## Ba2Se3S (space group P1)
PBE0 results
computed largest gap near EF: 2.665 eV
computed E_LUMO − E_HOMO: 2.665 eV

## chalcostibite copper antimony disulphide, palladium at the copper position (PdCu), 1 in 8
r2SCAN+D3(BJ) results
computed largest gap near EF: 0.747 eV
computed E_LUMO − E_HOMO: 0.000 eV
experiment: CuSbS2 (Pnma): optical gap 1.5 eV (surface oxidised to antimony oxide, optical measurements)

## orthorhombic ordered In0.5Ga0.5N (space group Amm2), neutral nitrogen vacancy (VN) (site 3 of 5), 32-atom cell
DFT-LDA results
computed largest gap near EF: 1.234 eV
computed E_LUMO − E_HOMO: 0.000 eV
experiment: In0.5Ga0.5N (alloy, wurtzite, P63mc): band gap 1.75 eV (film, 295 K, optical absorption)

## W2Mo2STe7 (space group P3m1), neutral Te vacancy (site 3 of 7), 36-atom cell
HSE06 hybrid DFT results
computed largest gap near EF: 0.264 eV
computed E_LUMO − E_HOMO: 0.264 eV

## SnPtS3Se (space group Cm), P substituting for Se (next to 3 Sn), 1 in 6
HSE06+D3(BJ) results
computed largest gap near EF: 1.331 eV
computed E_LUMO − E_HOMO: 0.000 eV

## AsP3, 2D sheet
r2SCAN meta-GGA results
computed largest gap near EF: 2.030 eV
computed E_LUMO − E_HOMO: 2.030 eV

## Ge4Se3Te (space group Pmn21)
HSE06 hybrid DFT results
computed largest gap near EF: 1.080 eV
computed E_LUMO − E_HOMO: 1.080 eV

## rhombohedral I6KPb2Rb (space group R3), neutral native potassium interstitial (K_i), 30-atom cell
GGA-PBEsol results
computed largest gap near EF: 1.948 eV
computed E_LUMO − E_HOMO: 0.000 eV

## Pb6SnSe4Te3 (space group Cm), neutral Pb vacancy (site 1 of 6), 42-atom cell
GGA-PBEsol results
computed largest gap near EF: 0.222 eV
computed E_LUMO − E_HOMO: 0.000 eV

## orthorhombic O5TaV (space group Pnma), bismuth at the vanadium position (Bi_V), 1 in 4
BLYP results
computed largest gap near EF: 1.750 eV
computed E_LUMO − E_HOMO: 1.750 eV

## chalcopyrite copper indium selenide, tantalum at the indium position (TaIn), 1 in 8
HSE06 hybrid DFT results
remark: doubtful: the moment doesn't fit the electron count, so bands are partly filled on this k-mesh
computed largest gap near EF: 0.463 eV
computed E_LUMO − E_HOMO: 0.000 eV
net spin magnetisation per cell: 1.75 μ_B
largest single-site spin moment (m_max): 1.062 μ_B
experiment: undoped CuInSe2 (chalcopyrite, I-42d): band gap 1.02 eV

## tetragonal CdMgS8Zn6 (space group P-42m), neutral sulfur vacancy (VS) (next to 1 Cd and 3 Zn), 32-atom cell
HSE06 hybrid DFT results
computed largest gap near EF: 2.235 eV
computed E_LUMO − E_HOMO: 2.235 eV